{"formula": "ScSbSeTe2", "case": "sheet", "xc": "LDA", "remark": "doubtful", "electron affinity [eV]": 5.1}
{"formula": "trigonal NiCo2Fe", "sg": "P3m1", "xc": "GGA-PBEsol", "net moment [μB per atom]": 1.5}
{"formula": "NbS2", "case": "sheet, two layers, turned 180°, S over Nb", "xc": "PBE+D3(BJ)", "density of states within about 0.2 eV of the Fermi level [states/eV per atom]": 0.850, "binding energy of the two layers [J/m²]": 0.507}
{"formula": "trigonal AlIn2As3", "sg": "P3m1", "xc": "GGA-PBEsol", "mean distance to the nearest neighbour [Å]": 2.540, "lattice constant a [Å]": 4.204, "lattice constant c [Å]": 10.30, "mean distance from In to its 4 nearest neighbours [Å]": 2.608}
{"formula": "PtS2 (platinum disulfide)", "case": "sheet, parallel bilayer, S-on-Pt stacking", "xc": "PBE+D3(BJ)", "ionization potential [eV]": 5.9}
{"formula": "Ga6As4BiSb", "sg": "P-4m2", "case": "1 + 1 superlattice", "xc": "MACE-MPA-0 (machine-learned potential)", "volume [Å³ per atom]": 26}
{"formula": "Ti6AlInC2", "sg": "P4/mmm", "case": "1 + 1 superlattice", "xc": "GGA-PBEsol", "density of states within about 0.4 eV of the Fermi level [states/eV per atom]": 0.686}
{"formula": "MoSe2 (molybdenum diselenide)", "case": "sheet, bilayer, one layer rotated by 180°, Se directly above Mo", "xc": "LDA", "ionization potential [eV]": 5.3}
{"formula": "cubic SnTa6Sb", "sg": "F4_132", "case": "superlattice with a 2 + 2 repeat", "xc": "LDA", "density [g/cm³]": 15.47, "mean distance to the nearest neighbour [Å]": 2.688, "lattice constant a [Å]": 10.44, "mean distance from Sn to its 12 nearest neighbours [Å]": 2.920, "mean distance from Sb to its 12 nearest neighbours [Å]": 2.917}
{"formula": "cubic perovskite lanthanum scandate", "sg": "Pm-3m", "xc": "GGA-PBE", "energy of formation [eV per atom]": -3.3}
{"formula": "VTe2 (vanadium ditelluride)", "case": "sheet", "xc": "rev-vdW-DF2", "ionization potential [eV]": 5.2}
{"formula": "Ga2Al2Se3S3", "sg": "P1", "case": "2 + 2 superlattice", "xc": "GGA-PBE", "volume [Å³ per atom]": 25}
{"formula": "GaS (gallium(II) sulfide)", "case": "sheet, bilayer, one layer rotated by 180°, S directly above Ga", "xc": "LDA (VWN)", "theoretical smallest direct gap [eV]": 2.091}
{"formula": "ZrNbN2", "sg": "P4/mmm", "xc": "GGA-PBE", "volume [Å³ per atom]": 11}
{"formula": "SnS2 (tin disulfide)", "case": "sheet, bilayer, parallel stacking, S above subsurface S", "xc": "r²SCAN", "theoretical smallest direct gap [eV]": 2.070}
{"formula": "Bi2S3 (bismuth sulfide)", "case": "sheet", "xc": "r2SCAN+D4", "electron affinity [eV]": 5.2}
{"formula": "FeCoPtNi", "sg": "Pmmm", "xc": "GGA-PBEsol", "volume [Å³ per atom]": 12}
{"formula": "orthorhombic Zn2MgCdSe2S2", "sg": "Cmm2", "case": "superlattice with a 1 + 1 repeat", "xc": "PET-MAD-S 1.6 (machine-learned potential)", "volume [Å³ per atom]": 23}
{"formula": "TaS2 (tantalum disulfide)", "case": "sheet", "xc": "r²SCAN", "work function [eV]": 5.1}
{"formula": "trigonal MoHfCN", "sg": "P3m1", "case": "superlattice with a 1 + 1 repeat", "xc": "LDA", "density of states within about 0.4 eV of the Fermi level [states/eV per atom]": 0.672}
{"formula": "hexagonal zinc selenide", "xc": "GGA-PBEsol", "hole mass (harmonic mean over directions) [m_e]": 0.260, "lab value": "ZnSe (zincblende, F-43m): hole mass = 0.6 m_e (300 K)"}
{"formula": "trigonal Au3Ag3Li2", "sg": "P-3m1", "case": "superlattice with a 2 + 2 repeat", "xc": "GGA-PBEsol", "volume [Å³ per atom]": 16}
{"formula": "GeSb2Se4", "case": "sheet, bilayer, one layer rotated by 180°, Se directly above Ge", "xc": "rev-vdW-DF2", "lattice constant a [Å]": 3.998, "mean distance to the nearest neighbour [Å]": 2.787, "height between the outermost atoms [Å]": 23.78, "spacing of the two layers' centres [Å]": 13.30}
{"formula": "Ge2Sb2S5", "case": "sheet, 180°-twisted bilayer, S-on-S stacking", "xc": "rev-vdW-DF2", "binding energy of the two layers [J/m²]": 0.182}
{"formula": "Bi2Se2Te", "case": "sheet, bilayer, one layer rotated by 180°, Se directly above Te", "xc": "HSE06@PBE", "theoretical band gap [eV]": 1.2}
{"formula": "cubic SrTiO3", "sg": "Pm-3m", "xc": "PBEsol+U", "mean electron mass [electron masses]": 0.61, "lab value": "electron mass = 1.5 mₑ (a cyclotron mass, at a low temperature, by quantum oscillations, on electron-doped single crystals)"}
{"formula": "B3 aluminum phosphide", "xc": "MACE-MPA-0+D3(BJ) (machine-learned potential)", "volume [Å³ per atom]": 20}
{"formula": "HfZrV2Re2", "sg": "Imm2", "case": "1 + 1 superlattice", "xc": "GGA-PBE", "remark": "doubtful: it includes the strain energy of another functional's geometry", "energy of formation [eV per atom]": -0.4}
{"formula": "Sc2SeTe2", "case": "sheet, two layers, parallel, Te over Sc", "xc": "HSE03", "remark": "doubtful", "ionization potential [eV]": 5.6}
{"formula": "WS2", "case": "sheet, two layers, parallel, S over S", "xc": "r2SCAN+rVV10", "ionization potential [eV]": 5.7}
{"formula": "trigonal TiHfN2", "sg": "P-3m1", "xc": "r²SCAN", "density of states within about 0.4 eV of the Fermi level [states/eV per atom]": 0.386}
{"formula": "GaSe (gallium selenide)", "case": "sheet, bilayer, one layer rotated by 180°, Se directly above Ga", "xc": "PBEsol+D3(BJ)", "binding energy of the two layers [J/m²]": 0.508}